First-principles data

cubic potassium antimonide (space group Fm-3m) by GW (G₀W₀@LDA) → calculated smallest direct gap 1.794 eV; vs expt.: band gap 1.4 eV (cubic, p-type photocathode)
Pb2AsTaO6 (space group Amm2), cell parameters taken from Pb2SbTaO6 by HSE06@PBE → calculated smallest direct gap 2.396 eV
Sb2SeTe2, atomically thin sheet, uniaxially strained by +1% along a shortest lattice vector by GLLB-SC → calculated smallest direct gap 1.419 eV
MgHgS2 (space group R3m), +3% biaxial strain in the (0001) plane by GLLB-SC → calculated smallest direct gap 1.607 eV
LiAlF4 (lithium tetrafluoroaluminate) (space group R-3m) by HSE06@PBE → calculated smallest direct gap 9.044 eV
WO3 (tungsten trioxide) (space group P4/nmm), (001) biaxial strain, ε = -2% by HSE06@PBE → calculated smallest direct gap 2.228 eV; vs expt.: unstrained WO3 (P21/c): smallest direct gap 3.5 eV (direct optical gap, photoelectrochemical)
CaCd2ZnO4 (space group Pm), +2.4% shear, axes [010] and [001] by AM05 → calculated smallest direct gap 0.654 eV
cubic sodium thioantimonate, -2% strain applied along the [111] axis by GW (G₀W₀@PBE) → calculated smallest direct gap 3.394 eV
Pb4SSe3 (space group Pmm2) by HSE06 hybrid DFT → calculated smallest direct gap 0.783 eV
WSeTe (space group P-6m2) by PBE0@PBE → calculated smallest direct gap 1.847 eV
KMgYN2 (space group P-4m2), P = 4 GPa by HSE06@PBE → calculated smallest direct gap 2.896 eV
rhombohedral BiFeO3 (space group R3c), at 3 GPa by HSE06 hybrid DFT → calculated smallest direct gap 3.286 eV, largest atomic spin magnetic moment 4.123 μB; vs expt.: BiFeO3 (rhombohedrally distorted perovskite, R3c) at ambient pressure: ordered moment 4.11 μB (single crystal, for Fe)
MoW3Se8, sheet, +1% biaxial strain in its plane by HSE06@PBE → calculated smallest direct gap 1.840 eV
CdZnSSe (space group P3m1), (0001) biaxial strain, ε = +1.2% by r2SCAN meta-GGA → calculated smallest direct gap 1.585 eV; vs expt.: Cd0.5Zn0.5S0.5Se0.5 (wurtzite, P63mc): band gap 2.45 eV (film, 300 K, optical transmission)
CuAu-type InGaP2 by GW (G₀W₀@PBEsol) → calculated smallest direct gap 1.508 eV; vs expt.: Ga0.5In0.5P (alloy, F-43m): band gap 1.98 eV
alpha-Zn3P2 (space group P42/nmc), +1% biaxial strain in the (100) plane by PBE0@PBE → calculated smallest direct gap 1.713 eV; vs expt.: unstrained Zn3P2 (P42/nmc): band gap 1.5 eV (300 K, direct)